First-principles data

Within SevenNet-l3i5 (machine-learned potential), TiAl3-type Pd3Ta is found to have a formation energy of -0.49 eV/atom. In experiments on it, the formation enthalpy is -144.4 kJ/mol (direct synthesis calorimetry at 1473 K).
InTlCuAgS4 (I-4) was studied in DFT-HSE06, where its formation energy equals -0.43 eV/atom.
ordered Hg0.25Mg0.75S0.25Te0.75 (P3m1) was studied in MS-B86bl, where its mean electron effective mass equals 0.11 m_e.
WOF3 (Cmcm) was studied in optPBE-vdW, where its formation energy equals -2.60 eV/atom.
ZrHfZn4 (F-43m) (on the lattice of ZrTiZn4) was studied in DFT-r2SCAN (remark: without LO-TO splitting), where its highest zone-center phonon frequency equals 293 cm-1.
Within AM05, InZr2C (R3m) is found to have a formation energy of -0.75 eV/atom.
FeNb2 (P-3m1) (under 2.5 GPa) was studied in DFT (LDA), where its density of states within about 0.2 eV of the Fermi level equals 0.802 states/eV per atom.
Ta4N3 (I4/mmm) (+0.8% uniaxial strain along [001]) was studied in PET-OMat-S (machine-learned potential), where its lowest optical phonon at the zone centre (negative if imaginary) equals 96.99 cm⁻¹.
GaPt2Al4Si (P-6m2) was studied in DFT-HSE06, where its computed band gap equals 0.00 eV.
Within DFT-PBEsol, Pd3YMg2 (P4/mmm) is found to have a resistivity times mean free path, ρλ (along c) of 8.901 10⁻¹⁶ Ω m².
Within DFT-PBEsol, MgHgZn2S4 (R3m) (+2.4% biaxial strain in the (0001) plane, other dimensions held) is found to have a lowest optical phonon at the zone centre (negative if imaginary) of 33.33 cm⁻¹.
Within DFT-r2SCAN, MgSrC2O6 (R-3) is found to have a mean electron effective mass of 1.48 m_e.
Pd7Ti (Fm-3m) (-1.5% isotropic strain within the (001) plane) was studied in EAM (force field) (remark: without LO-TO splitting), where its highest zone-center phonon frequency equals 276 cm-1.
Within PBEsol+DMFT, WC-type niobium mononitride is found to have a largest lasting moment of a d shell in the paramagnet of 0.000 μB and a largest instantaneous moment of a d shell of 1.567 μB.
Within DFT-PBEsol, AuNbTi2 (P4/mmm) is found to have a bulk modulus of 154 GPa.
Within PET-OMat-S (machine-learned potential), HgMnSeTe (P3m1) (remark: not the ground state) is found to have a formation energy of -0.20 eV/atom.